First-principles data

compound  symmetry  system  method  remark  result  expt.
GaAlO3  P21/m  -  r2SCAN  -  ΔE_f -2.7 eV per atom  -
ZnLi6GeSi2Te2Se8  P21  -  r2SCAN+rVV10  -  mass per unit volume 3.88 g/cm^3; energy relative to competing phases 34 meV per atom; cohesion energy 3.47 eV per atom  -
GaOF  Pmmn  (100) surface, atoms: as cut  r2SCAN+rVV10  -  ionisation potential from a semi-local functional 6.18 eV; semilocal electron affinity χ = E_vac − E_C 2.35 eV  -
MnSb2O6  P321  -  r2SCAN+U  the magnetic order is undecided  maximum local magnetic moment 4.23 μ_B; magnetisation μ_0M 0.18 T; energy advantage of parallel spin alignment over the best alternative arrangement -4 meV per magnetic atom  ordered moment 4.6 μB (trigonal chiral P321, for Mn, 2.6 K, neutron powder diffraction), saturation moment per atom 0.5444 μB (trigonal chiral layered, powder, in a saturating field, 2.4 K, pulsed-field magnetisation)
Ti2V2GaC3  P63/mmc  -  r2SCAN  -  modulus of rigidity 157 GPa; Young's modulus E 378 GPa  -
Na2HgIn  F-43m  -  r2SCAN+rVV10  -  bulk modulus 30 GPa  -
BaGa2Se4  Cccm  -  r2SCAN  -  magnetic moment per atom 0.0 μB per atom  -
Al2Hf  I41/amd  -  r2SCAN  -  ΔE_f -0.5 eV per atom  -
TiZnCuKSe3S  Ama2  -  r2SCAN  -  average volume per atom 26 A^3/atom  -
Ba2Cu2SO4Se2  C2  -  r2SCAN  -  mass per unit volume 5.43 g/cm^3; energy relative to competing phases 78 meV per atom; cohesion energy 4.58 eV per atom  -
Al3Be2Zn2Li3S10(107) slab  I-42d  -  r2SCAN  may be polar  specific surface energy 0.7 J/m²  -
Zn2GaSbN4  Pna21  N vacancy  a hydrogen-like model (on r2SCAN+rVV10's band mass)  a hydrogen-like estimate  depth of the deepest anion vacancy level from the nearest band edge (DD-RSH-CAM) 0.02 eV; depth of the defect donor level below the conduction band edge (DD-RSH-CAM functional) 0.02 eV  -
Os3Te2Se6  R-3  -  r2SCAN  -  average volume per atom 22 A^3/atom  -
Ti2HfNaN4  R-3m  -  r2SCAN  -  magnetic moment per atom 0.0 μB per atom  -
Tc3NbTi2  Cmmm  -  r2SCAN  -  magnetic moment per atom 0.0 μB per atom  -
ZnNdSbO  P4/nmm  -  HSEsol  -  ΔE_f -1.8 eV per atom  -
BiCo6Sc12  Im-3  -  r2SCAN  -  ΔE_f -0.3 eV per atom  -
PaCr15LaSr15O64  P-4  -  r2SCAN  -  average volume per atom 14 A^3/atom  -
BeHgF4  I41/amd  -  HSE06  -  computed energy band gap 5.1 eV  -
Pb2RbI4Br(001) slab  C2/m  -  band alignment in G0W0 (on r2SCAN's bands)  about 1.5 eV less on a face of like energy  CBM energy above the H⁺/H₂ redox level at pH 7 (G₀W₀) 1.18 eV  -
BaMnB2O6  R-3  -  r2SCAN+rVV10  -  ΔE_f -2.7 eV per atom  -
Pd2PtBi2Sb  P63/mmc  -  r2SCAN+rVV10  -  magnetic moment per atom 0.0 μB per atom  -
ThCa2B6C6(001) slab  Pbam  -  r2SCAN  -  adsorption energy of intact CH4 (r²SCAN) -0.25 eV  -
WBa2O2N2  P21/c  -  r2SCAN  -  ΔE_f -2.0 eV per atom  -